First-principles data

Crystal, Space group, Case, Theory, Remark, Result, measured
AgCuAl2Se4, "I-42m, No. 121", -, r2SCAN meta-GGA, -, lattice constant a 5.595 Å; c-axis lattice parameter 11.77 Å; mass density 4.878 g/cm³; average nearest-neighbor distance 2.444 Å; shortest interatomic distance d_min 2.420 Å, -
PdNiGe, "P4/nmm, No. 129", "Ga_Ni center, x_Ga = 25%", r2SCAN meta-GGA, -, lattice constant a 3.659 Å; c-axis lattice parameter 6.335 Å; average distance from the dopant site to its 8 nearest neighbors 2.599 Å; volume change per atom 4.754 %, -
In2AlN3, "R3, No. 146", -, r2SCAN meta-GGA, -, lattice constant a 5.868 Å; c-axis lattice parameter 16.54 Å, -
Ba2Pd3AuIn4, "C222, No. 21", -, DFT (PBEsol), -, lattice constant a 6.816 Å; unit-cell parameter b 6.866 Å; c-axis lattice parameter 10.43 Å, -
Ti6In2N, "P-3m1, No. 164", -, r2SCAN meta-GGA, -, lattice constant a 5.932 Å; c-axis lattice parameter 4.792 Å; mass density 6.035 g/cm³; average nearest-neighbor distance 2.274 Å; shortest interatomic distance d_min 2.080 Å, -
marcasite iron disulfide, -, -, r2SCAN meta-GGA, -, lattice constant a 4.428 Å; unit-cell parameter b 5.401 Å; c-axis lattice parameter 3.380 Å, "a = 4.445, b = 5.425, c = 3.386 Å (diffraction, on the paper's own axes)"
Zr3Ti3NbN7, "R3m, No. 160", "Hf_Zr center (site 2 of 3), x_Hf = 16.7%", r2SCAN meta-GGA, -, lattice constant a 3.116 Å; c-axis lattice parameter 53.63 Å; average distance from the dopant site to its 6 nearest neighbors 2.219 Å; volume change per atom -0.294 %, -
ScTi3Fe8, "R3m, No. 160", "Cr_Fe center (site 1 of 4), site fraction 1/24", r2SCAN meta-GGA, doubtful, lattice constant a 4.876 Å; c-axis lattice parameter 23.83 Å; average distance from the dopant site to its 6 nearest neighbors 2.449 Å; volume change per atom 0.139 %, -
FePbO3, "R-3, No. 148", -, r2SCAN+rVV10, -, lattice constant a 4.958 Å; c-axis lattice parameter 20.16 Å; mass density 7.221 g/cm³; average nearest-neighbor distance 1.937 Å; mean spacing of neighbouring layers 6.721 Å, -
GdNiSb, F-43m, "Co substituting for Ni, 1 in 8", DFT (PBEsol), -, lattice constant a 6.310 Å; average distance from the dopant site to its 8 nearest neighbors 2.719 Å; volume change per atom 0.010 %, -
ordered NbW2.5Mo2.5, "C2/m, No. 12", -, r2SCAN meta-GGA, -, lattice constant a 9.565 Å; unit-cell parameter b 4.496 Å; c-axis lattice parameter 9.521 Å; conventional unit cell angle β 109.5 °, -
Pb2SnSe3, "C2/m, No. 12", -, HSE06 hybrid DFT, -, lattice constant a 22.48 Å; unit-cell parameter b 4.325 Å; c-axis lattice parameter 7.500 Å; mass density 7.439 g/cm³; average nearest-neighbor distance 3.035 Å; conventional unit cell angle β 109.5 °, -
Sn2GeSeTe2, "P3m1, No. 156", "Bi_Se center (next to 6 Sn), site fraction 1/6", r2SCAN meta-GGA, -, lattice constant a 4.294 Å; c-axis lattice parameter 22.49 Å; average distance from the dopant site to its 6 nearest neighbors 3.145 Å; volume change per atom 0.830 %, -
D022 vanadium trialuminide, "I4/mmm, No. 139", "Co_Al center (site 2 of 2), site fraction 1/27", DFT (PBEsol), -, lattice constant a 3.716 Å; c-axis lattice parameter 8.268 Å; average distance from the dopant site to its 12 nearest neighbors 2.663 Å; volume change per atom -0.941 %, -
GdNbO4, C2/c, "Bi substituting for Nb, 1 in 4", DFT (PBEsol), -, lattice constant a 7.142 Å; unit-cell parameter b 11.06 Å; c-axis lattice parameter 5.139 Å; average distance from the dopant site to its 4 nearest neighbors 2.033 Å; volume change per atom 2.010 %, -
ZrSi2 (zirconium disilicide), "C2/c, No. 15", "Bi_Si center (next to 4 Si and 4 Zr), site fraction 1/20", r2SCAN meta-GGA, -, lattice constant a 3.730 Å; unit-cell parameter b 14.99 Å; c-axis lattice parameter 3.695 Å; average distance from the dopant site to its 8 nearest neighbors 2.863 Å; volume change per atom 2.763 %, -